crystal, symmetry, system, functional, remark, result, observed
Sn4S4SeTe3, P3m1, "+2% biaxial strain in the (0001) plane, other dimensions held", HSE06+D3(BJ), -, mean density of states in a window of roughly ±0.4 eV centred on EF 0.130 states/eV per atom, -
C4H10NO5Re, Pca21, at p = 0.5 GPa, r²SCAN+D3(BJ), -, cell length a 12.22 Å; b lattice parameter 5.602 Å; cell parameter along the c axis 10.91 Å; mass density 3.006 g/cm³; mean NN distance 1.248 Å; shortest bond length from H to its first coordination sphere 1.030 Å, "C4H10NO5Re (Pca21): a = 12.44, b = 5.748, c = 11.042 Å (100 K, diffraction, on the paper's own axes)"
Se3Ta4TeZr4, I4mm, -, HSEsol, -, calculated band gap Eg 0.00 eV, -
AgBiIn, R3m, -, DFT (r2SCAN), doubtful, average electron speed at the Fermi level 10.54 10⁵ m/s, -